Simulation summary

With PET-MAD-S 1.6 (machine-learned potential), we obtain for Zn₂Mg₂Sr in I4/mmm a bulk modulus K of 37 GPa.
With r²SCAN, we obtain for Hg₃Mg₂SSe₄ in Cm a median ħω of optical transitions of 4.162 eV.
With HISS, we obtain for Cr_V⁰ in Cr₃V in P4/mmm (32-atom cell) a density of states within about 0.4 eV of the Fermi energy of 0.415 states/eV per atom.
With PBEsol, we obtain for the RhZrMg(100) surface in Pnma (11.1 Å film) a calculated bandgap energy of 0.00 eV.
With rSCAN, we obtain for a (010) slab of CrAs₂ (chromium diarsenide) in Cmc2₁ (17.0 Å film) an electron work function of 5.00 eV.
Calculations on the Cu₂USi₂(100) surface in I4/mmm (3.9 Å film) with HSE06 yield a calculated bandgap energy of 0.00 eV. In experiments on bulk Cu2USi2 (I4/mmm), the band gap is 0 eV (a metal, no gap).
With SCAN+rVV10, we obtain for Sb_Nb in ScNbO₄ (scandium niobate) in Pnc2 (1 in 8) (remark: doubtful: it includes the strain energy of another functional's geometry) a ΔE_sub of 4.96 eV.
Calculations on As substituting for Si (site 2 of 4) in SnSi4 in C2/c (1 in 24) with PBEsol (remark: doubtful) yield a ΔE_sub of 0.11 eV.
With PBEsol, we obtain for InSrP in P4/nmm a single-crystal elastic constant C33 of 92.63 GPa, a single-crystal elastic constant C44 of 17.67 GPa, a Hill-averaged Poisson ratio of 0.242, a polycrystalline longitudinal elastic wave velocity v_l of 3.961 km/s, a S-wave velocity of the polycrystalline material of 2.311 km/s and a θ_D from the mean sound velocity of 251.6 K.
Calculations on the (001) surface of Ba2In2O5 in C2/m (17.8 Å film) with HSE06 yield an E_surf of 1.01 J m-2.
With PET-OMAD-S (machine-learned potential), we obtain for B2 IrSc in Pm3̄m a cell volume per atom of 16.2 Å^3/atom. Experiment gives IrSc (Pm-3m) a volume of 16.48 Å³/atom (diffraction).
Calculations on ZrHfCN in P3m1 with HSEsol yield a density of states within about 0.2 eV of the Fermi energy of 0.204 states/eV per atom.
With r2SCAN+D3(BJ)-ATM, we obtain for the TlVF₂(112̄0) surface in R3̄m (8.2 Å film) an electron work function of 2.94 eV.
With TM, we obtain for the IrMgGe(100) surface in P4/nmm (10.2 Å film) a calculated bandgap energy of 0.00 eV.
With LDA, we obtain for Hᵢ⁰ in Pd₂Sc₂Ca in P4/mbm (30-atom cell) a density of states within about 0.4 eV of the Fermi energy of 0.826 states/eV per atom.
With SevenNet-l3i5 (machine-learned potential), we obtain for Hf₄Y₂C₃N₃ in P2/m an E_f of -1.32 eV per atom.
With HSE06, we obtain for the (001) surface of ScNbB3 in Cmcm (10.9 Å film) an electron work function of 3.83 eV.
With r²SCAN, we obtain for a neutral Ca interstitial in Ca2TiRh4As3 in P-4m2 (30-atom cell) a density of states within about 0.4 eV of the Fermi energy of 0.527 states/eV per atom.
With r²SCAN, we obtain for Ga_Zn in ZnCo₂ScGe₂ in P3̄m1 (1 in 6) a unit-cell parameter a of 3.970 angstrom, a cell parameter along the c axis of 6.295 angstrom, a ⟨d⟩ from the doped site to its 14 NNs of 2.683 angstrom and a ΔV/V (per-atom volumes) of 0.216 %.
Calculations on Cd_Na in NaGaCl₄ (sodium tetrachlorogallate) in P2₁2₁2₁ (1 in 4) with TM (remark: doubtful) yield a net magnetic moment of the simulation cell (spin only) of 0.500 μ_B and a max. atomic spin moment m_s of 0.194 μ_B.
Calculations on Cu₇LaO₁₂ in Im3̄ with r²SCAN yield a density of states within about 0.4 eV of the Fermi energy of 0.378 states/eV per atom.
Calculations on ZnIn₂S₄ (indium zinc sulfide) in P4̄2m with LDA yield an E_f of -0.73 eV per atom.
Calculations on Vac_V⁰ in VNb₄Si₃ in C2/c (32-atom cell, from the pure elements) with rev-vdW-DF2 (remark: doubtful: it includes the strain energy of another functional's geometry) yield a defect formation energy of 2.89 eV.
Calculations on Ru_Nb in Nb₄O₅ in P4₂/nmc (1 in 16) with PBEsol yield a ΔE_sub of 3.54 eV.
Calculations on the CuPt₂Ti(110) surface in P4/mmm (4.6 Å film) with LDA yield an electron work function of 5.03 eV.
With HSE12s, we obtain for an isolated sheet of LiO₂Cl in P4₂/ncm (3 layers) a calculated smallest valence-to-conduction band gap at the same k-point of 4.849 eV.
With r2SCAN-L, we obtain for the (101) surface of ScCuOS in P4/nmm (9.9 Å film) an IP of 4.39 eV.
With HSE06, we obtain for the ZnTa₂Ti₂(001) surface in Fmmm (11.0 Å film) a calculated bandgap energy of 0.00 eV.
Calculations on the YLuO₄(010) surface in Cm (3.6 Å film) with HSE06 yield a calculated smallest valence-to-conduction band gap at the same k-point of 4.104 eV.
With PBEsol, we obtain for V_Ca⁰ in Al₃AgAu₄Ca₂ in P4̄m2 (30-atom cell, from the pure elements) a defect formation energy of 3.25 eV.
With HSEsol+SOC, we obtain for the Cu₂RhBa(112̄0) surface in R3m (6.4 Å film) (remark: doubtful: it includes the strain energy of another functional's geometry) an E_surf of 0.99 J m-2.
Calculations on Ag3Cu2 in P4/nmm with EAM (force field) yield a single-crystal elastic constant C44 of 54.44 GPa, a Hill-averaged Poisson ratio of 0.381, a polycrystalline longitudinal elastic wave velocity v_l of 3.944 km/s, a S-wave velocity of the polycrystalline material of 1.732 km/s and a θ_D from the mean sound velocity of 234.5 K.